## Mg2ZnO3 in C2/m, #12, (001) plane strained biaxially by -0.75%
DFT (PBE) results
volume: 10 Å³ per atom

## GdCuSn in P6_3mc, #186, ε_[1-100] = +2%, uniaxial
revTPSS results
largest spin moment on one atom: 6.750 μB
experiment: unstrained GdCuSn (P63mc): ordered moment = 6 μB (polycrystal, for Gd, 4 K, neutron powder diffraction)

## TaGaF5 in Immm, #71
DFT-LDA results
remark: doubtful: it relaxed to a cell whose proportions differ from the given one's by over 8%
computed band gap: 0.0 eV

## MnRh2Sn in Fm-3m, #225, lattice parameters set to MnRh2Ge values
DFT (PBEsol) results
computed band gap: 0.0 eV

## wurtzite MgSe in P63mc
DFT-LDA results
remark: doubtful: it includes the strain energy of another functional's geometry
energy relative to the zinc blende structure: -5.35 meV/atom

## PZT 50/50 in P4mm, #99
SevenNet-l3i5 (machine-learned potential) results
formation energy: -2.4 eV per atom

## ZrMoN2 in P-6m2, #187
r2SCAN meta-GGA results
remark: doubtful: it includes the strain energy of another functional's geometry
formation energy: -1.1 eV per atom

## Sn5MgO6 in P4mm, +0.75% biaxial strain in the (001) plane
HSE06@PBE results
computed smallest direct gap: 2.026 eV

## InGa3Se3S in P3m1, #156, (0001) plane strained biaxially by -2%
HSE06@PBE results
computed smallest direct gap: 1.897 eV

## carobbiite (potassium fluoride), (111) plane strained biaxially by +1.2%
DFT (PBE) results
mean electronic relative permittivity: 1.947
long-wavelength refractive index (mean over directions): 1.395
birefringence (extraordinary less ordinary index): -0.004
lowest optical phonon at the zone centre (negative if imaginary): 161.2 cm⁻¹
experiment: unstrained KF (Fm-3m): electronic permittivity = 1.85; unstrained KF (cubic, Fm-3m): refractive index = 1.363 (at 589 nm, 298 K)

## YAu2Cd in Fm-3m, on the lattice of YAu2In
AM05 results
lowest optical phonon at the zone centre (negative if imaginary): 74.32 cm⁻¹

## K3TaV2O9 in P4/mmm, #123
r2SCAN meta-GGA results
density: 5.187 g/cm³
mean distance to the nearest neighbour: 2.069 Å
lattice constant a: 3.885 Å
lattice constant c: 11.54 Å
mean distance from the V site to its 6 nearest neighbours: 1.920 Å

## ZrTiO4 in Cmmm, -0.75% uniaxial strain along [001]
DFT (PBE) results
computed smallest direct gap: 2.212 eV
experiment: unstrained ZrTiO4 (alloy, Pbcn): band gap = 3.65 eV (diffuse reflectance at room temperature)

## TiNbRuAl in F-43m, #216, under an applied pressure of 7.5 GPa
DFT (PBE) results
lattice constant a: 6.249 Å
density: 7.318 g/cm³
mean distance to the nearest neighbour: 2.706 Å
shortest distance from Ti to its first shell of neighbours: 2.706 Å
longest distance from Ti to its first shell of neighbours: 2.706 Å
change in volume: -4.029 %

## Rb3K3Au2O2 in P-4m2, +1.2% uniaxial strain along [110]
DFT (PBE) results
lattice constant a: 5.500 Å
lattice constant c: 10.91 Å
density: 4.022 g/cm³
mean distance to the nearest neighbour: 2.941 Å
shortest distance from K to its first shell of neighbours: 2.644 Å
longest distance from K to its first shell of neighbours: 2.750 Å

## K2Co3SnF12 in R-3m, #166
PBE+U results
magnetic moment: 0.2 μB per atom

## SrMgCuP2 in P3m1, #156
DFT (PBE) results
density of states within about 0.2 eV of the Fermi level: 0.485 states/eV per atom

## MnBi2Se4, nanosheet
HSE06 hybrid DFT results
electron affinity: 4.5 eV

## Ni6CdAlC2 in P4/mmm, #123
WC results
computed band gap: 0.0 eV

## In2GaScSb4 in P3m1
DFT (PBEsol) results
formation energy: -0.1 eV per atom

## Cu3Ni2 in P4/mmm
vdW-DF-cx results
formation energy: 0.0 eV per atom

## tetragonal chromium monoboride, +4.5% shear, axes [110] and [001]
DFT (PBEsol) results
density of states within about 0.2 eV of the Fermi level: 0.536 states/eV per atom
energy relative to the unstrained cell: 12.46 meV/atom
shear stress: 10.89 GPa

## L10 iron platinum in P4/mmm, #123, (001) plane strained biaxially by +0.5%
MEAM (force field) results
lowest optical phonon at the zone centre (negative if imaginary): 174.8 cm⁻¹

## Sc2GeSiO7 in Cm, #8
DFT (PBEsol) results
remark: doubtful
hole mass (harmonic mean over directions): 2.961 m_e